In experiments on OsAs2 (Pnnm), the volume is 16.82 Å³/atom (diffraction). Within DFT (r2SCAN), marcasite-type OsAs2 is found to have a V/N of 17.1 A^3/atom.

Experimentally, WZnO4 (P2/c) has a = 4.693, b = 5.721, c = 4.928 Å (diffraction, on the paper's own axes). Within vdW-DF2, WZnO4 (#13) is found to have a unit-cell edge length a of 4.794 Å, a b-axis length of 5.927 Å, a lattice parameter c of 5.046 Å and a lattice angle β of 90.74 deg.

FeOCl (Pmmn) was studied in PBE0 (remark: in its own antiferromagnetic order), where its magnetic moment equals 0.00 Bohr magnetons per atom.

SnNiZr half-Heusler was studied in DFT (PBE), where its stiffness matrix element C33 equals 233 GPa, its stiffness matrix element C44 equals 67.1 GPa and its stiffness matrix element C66 equals 67.1 GPa.

As measured, PbS (Fm-3m) has a band gap of 0.41 eV (bulk). rocksalt PbS was studied in r²SCAN-L, where its computed band gap equals 0.72 eV.

Within vdW-DF3-opt2, hcp Y (P63/mmc) is found to have a local spin moment on Y of 0.00 Bohr magnetons.

Measurements on MnLuO3 (P63cm) find a volume of 12.04 Å³/atom (diffraction). MnLuO3 (#185) was studied in vdW-DF-cx, where its V/N equals 11.7 A^3/atom.

When BaF2 (Fm-3m) is measured, the C44 is 25 GPa (cubic, single crystal, 298 K, adiabatic). Within optB88-vdW, cubic BaF2 (Fm-3m) is found to have a stiffness matrix element C33 of 92.1 GPa, a stiffness matrix element C44 of 24.8 GPa and a stiffness matrix element C66 of 24.8 GPa.

Experimentally, BiPbO2Cl (Cmcm) has an optical gap of 2.45 eV (at an unstated temperature, by diffuse reflectance, on a powder). Within B3LYP, perite BiPbO2Cl is found to have a computed band gap of 3.68 eV.

Experiment gives ZnS (P63mc) a volume of 19.81 Å³/atom (diffraction). wurtzite ZnS (P63mc) was studied in BLYP, where its V/N equals 21.3 A^3/atom.

In the lab, NH6AsO4 (I-42d) shows a volume of 9.53 Å³/atom (diffraction). NH6AsO4 (#122) was studied in DFT (PBE), where its V/N equals 10.0 A^3/atom.

In the lab, InP (F-43m) shows a cohesive energy of 3.48 eV per atom. Within AFQMC, InP (on the r2SCAN+rVV10 structure) is found to have a cohesive energy E_coh of 3.39 eV atom⁻¹.

In experiments on GaMnNi2 (Fm-3m), the formation enthalpy is -119.2 kJ/mol (298 K, direct reaction calorimetry). austenitic GaMnNi2 was studied in rVV10, where its formation energy from the elements equals -0.23 eV atom⁻¹.

Measurements on AgCl (Fm-3m) find a C44 of 6.2 GPa (295 K). rock-salt AgCl (Fm-3m) was studied in MS2, where its stiffness matrix element C33 equals 67.3 GPa, its stiffness matrix element C44 equals 4.5 GPa and its stiffness matrix element C66 equals 4.5 GPa.

Within HSE06+D3, ScF3 (Pm-3m) is found to have a stiffness matrix element C33 of 262 GPa, a stiffness matrix element C44 of 18.8 GPa and a stiffness matrix element C66 of 18.8 GPa.

ScGdO3 (#62) (on the r2SCAN structure) was studied in CAM-B3LYP, where its computed direct band gap equals 9.41 eV.